Calculated properties

Al5GaP3As3 (P31m) was studied in SevenNet-0 (machine-learned potential), where its bulk modulus equals 78 GPa.
ordered Hf0.5Zr0.5Si (P21/m) was studied in PET-OMat-S (machine-learned potential), where its bulk modulus equals 144 GPa.
Within PBEsol, ordered Sn0.75Si0.25O2 (C2/m) is found to have a bulk modulus of 206 GPa.
Ta3NbV2N6 (P321) was studied in PET-OMAD-S (machine-learned potential), where its bulk modulus equals 294 GPa.
ordered RuTe1.25Se0.75 (R3) was studied in PBEsol, where its bulk modulus equals 138 GPa.
rock salt NaH was studied in r2SCAN+D4, where its bulk modulus equals 25 GPa. As measured, it has a bulk modulus of 19.4 GPa (powder, high-pressure X-ray diffraction).
TaP (P-6m2) was studied in PBEsol, where its bulk modulus equals 216 GPa. In experiments on TaP (I41md), the bulk modulus is 225 GPa (synchrotron XRD in a diamond anvil cell).
CsRbPtCl6 (F-43m) was studied in MACE-MPA-0 (machine-learned potential), where its bulk modulus equals 9 GPa.